First-principles data

| Crystal | Symmetry | Case | expt. | Theory | Result |
|---|---|---|---|---|---|
| NbTaRuCo5 | Pmm2 | - | - | MACE-MPA-0 (machine-learned potential) | modulus of rigidity (Hill average) 105.2 GPa; Young's modulus E in the Hill approximation 275.6 GPa; Poisson's ratio (Hill) 0.309; longitudinal wave speed c_L in a polycrystal 5.888 km s⁻¹; S-wave velocity of the polycrystalline material 3.095 km s⁻¹; Θ_D (elastic) 442.2 K |
| Cu₂Se | Pn3̄m | - | Cu2Se (F-43m): volume 16.60 Å³/atom (diffraction) | revPBE | volume 24.5 Å3/atom |
| O₆Sr₂TiZr | P4/mcc | under biaxial strain of +1% in the (001) plane | - | PET-OMAD-S (machine-learned potential) | strain energy E_s 2.301 meV per atom; mean in-plane stress σ_∥ (positive = tensile) 2.868 GPa |
| VMo2Si6 | Fmmm | - | - | PBE | unit-cell parameter a 4.523 angstrom; cell parameter along the b axis 7.855 angstrom; unit-cell edge length c 13.54 angstrom; crystallographic density D_x 5.678 g/cm3; average nearest-neighbor distance ⟨d_NN⟩ 2.589 angstrom; d_min(V–first shell) 2.579 angstrom |